First-principles data

In the lab, ZrO2 (monoclinic, P21/c) shows a highest zone-centre phonon of 757 cm⁻¹ (highest Raman-active mode, Raman spectroscopy). When anatase-type zirconia is calculated with PBEsol (remark: without LO-TO splitting), the maximum zone-center phonon frequency (no LO-TO splitting) is 616 cm^-1.

We ran PBE on tetragonal barium calcium niobium oxide (BaCaNb$_2$O$_6$) (P4mm) and found that its calculated E$_g$ is 0.0 eV.

When monoclinic Mg-Co-Ni compound Mg$_6$CoNi$_2$ (P2) ((001) in-plane biaxial strain of +1%) is calculated with PBEsol, the lattice parameter a is 5.172 Å, the cell parameter along the b axis is 13.23 Å, the cell length c is 5.099 Å, the ρ$_{calc}$ is 3.537 g/cc, the avg. NN distance r$_{NN}$ is 2.618 Å and the shortest Co–neighbor distance in the first coordination shell is 2.549 Å.

We ran PBE on monoclinic magnesium cadmium oxide (Mg$_3$CdO$_4$) (P2/m) (at the lattice parameters of Mg$_3$ZnO$_4$) and found that its calculated E$_g$ is 2.3 eV.

We ran LDA on a 2D sheet of Ga$_3$As$_2$N (at the lattice parameters of Ga$_3$P$_2$N) and found that its calculated E$_g$ is 0.8 eV.

Experimentally, Co2FeAl (alloy, Pm-3m) has a formation enthalpy of -90 kJ/mol (298 K, high-temperature direct synthesis calorimetry). When orthorhombic Co-Fe-Al compound Co$_2$FeAl (Cmcm) is calculated with PET-OMat-S (machine-learned potential), the heat of formation is -0.3 eV per atom.

We ran MACE-MPA-0 (machine-learned potential) on monoclinic scandium copper aluminum oxide (ScCu$_2$AlO$_4$) (P2/m) and found that its heat of formation is -2.3 eV per atom.

We ran r²SCAN on LiNbO3-type lithium tantalate (uniaxial strain ε = -0.75% along [11-20]) and found that its lowest optical-branch frequency at the BZ center (negative for an imaginary mode) is 145.4 cm^-1.

When tetragonal zinc tin oxide (ZnSnO$_2$) (P4/nmm) is calculated with r²SCAN, the calculated E$_g$ is 1.5 eV.

When Co2GeSi (Pmn21) is calculated with revPBE, the magnetic moment is 0.1 Bohr magnetons per atom.

When monoclinic gallium aluminum antimonide (GaAlSb$_2$) (Cm) is calculated with PET-OMAD-S (machine-learned potential), the mean atomic volume is 29 Å³ per atom.

We ran HSE06 on Lu2YSc3O9 (P3m1) (-3% biaxial strain in the (0001) plane) and found that its calculated smallest direct gap is 5.747 eV.